formula  symmetry  system  method  remark  result  observed
Sc2IrRu3As4  C222  -  SevenNet-0 (machine-learned potential)  doubtful: the cell and its end members may not have kept one structure  energy of mixing from ScRu2As2 and ScIr2As2 in the I4/mmm structure -6.471 meV/atom  -
CdSnGe2O6(010) surface  C2/c  10.0 Å film  HSE06 hybrid DFT  -  ionization energy 5.9 eV  -
Mg3Bi2  R-3c  (0001) surface, 8.6 Å film  r2SCAN meta-GGA  -  mean distance to the nearest neighbour 2.905 Å; distance between the film's outermost nuclei 6.545 Å; shortest distance between two atoms 2.884 Å  -
Ag6Al  -  (101) film, about 9 Å thick ({771} on the underlying cubic axes)  r2SCAN meta-GGA  -  work function 4.2 eV  -
InAu2Sb(110) surface  P4/mmm  8.4 Å film  DFT (PBEsol)  -  surface energy 0.5 J/m²  -
FeIr5(010) surface  Cm  6.8 Å film  HSE06 hybrid DFT  -  magnetic moment 0.9 μB per atom  -
CaMg5Sc4  P4/mmm  Lu substituting for Sc (next to 8 Mg and 6 Sc), 1 in 16  OFR2  doubtful: it includes the strain energy of another functional's geometry  substitution energy 0.0 eV  -
zinc monoxide(010) surface  Pbca  9.6 Å film  HSEsol  -  theoretical smallest direct gap 2.836 eV  bulk ZnO (wurtzite, P63mc): band gap 3.4 eV (300 K)
Fe4Pt3Cu2  C2/m  -  DFT (PBEsol)  -  volume 13 Å³ per atom  -
PbBi2S4  R-3m  neutral bismuth self-interstitial, 28-atom cell, from the pure elements  rVV10  -  formation energy 2.4 eV  -
CaPt4Al6  P-6m2  neutral antisite aluminum on the platinum sublattice (10-fold site), 66-atom cell, from the pure elements  r²SCAN+SOC  doubtful: it includes the strain energy of another functional's geometry  formation energy 1.9 eV  -
Ga4Al4P7As  R3m  silicon incorporated on the aluminum sublattice (site 4 of 4), 1 in 12  CAM-B3LYP  -  theoretical widest gap near the Fermi level 2.336 eV; theoretical gap between filled and empty levels 0.000 eV  -
ordered Mg0.8Cd0.2Te(11-20) surface  R3m  4.6 Å film  SCAN  -  ionization energy 6.1 eV  -
ZrPdSb(001) surface  Pnma  7.9 Å film  PET-OMAD-S (machine-learned potential)  -  surface energy 1.5 J/m²  -
rhombohedral lanthanum gallium oxide  R-3c  bromine incorporated on the oxygen sublattice, 1 in 18  DFT (PBEsol)  -  lattice constant a 5.634 Å; lattice constant c 13.89 Å; mean distance from the doped site to its 2 nearest neighbours 2.530 Å; change in volume per atom 8.593 %  -
ordered Na0.5Li0.5O  P63/mmc  -  SevenNet-0 (machine-learned potential)  -  bulk modulus 46 GPa  -
V2MoMn  Fm-3m  (110) surface, 4.2 Å film  HSE06 hybrid DFT  -  work function 4.4 eV  -
NpRu2Si2  I4/mmm  -  PBEsol+SOC  -  density of states within about 0.2 eV of the Fermi level 1.537 states/eV per atom; largest spin moment on one atom 2.898 μB; largest orbital moment on one atom, in size 3.363 μB  ordered moment 1.5 μB (for Np)
Ru4FeAl3  P4/mmm  Mn substituting for Fe, 1 in 4  r2SCAN meta-GGA  doubtful: it includes the strain energy of another functional's geometry  substitution energy -0.5 eV  -
Ta6Mo(10-11) surface  R-3  8.2 Å film  r²SCAN+rVV10  -  surface energy 3.3 J/m²  -
GeSiC3  Imm2  -  r2SCAN meta-GGA  -  formation energy 0.5 eV per atom  -
In5Ga2As7  R3m  -  PBEsol+D3  doubtful: it includes the strain energy of another functional's geometry  formation energy -0.2 eV per atom  -
Sc6SiSe5  -  (010) slab, about 12 Å thick ({110} on the underlying cubic axes)  MS-PBEl  -  work function 2.8 eV  -
Rh2Zn  I4/mmm  (001) surface, 5.5 Å film  v2-sregTM  -  density of states within about 0.2 eV of the Fermi level 2.350 states/eV per atom  -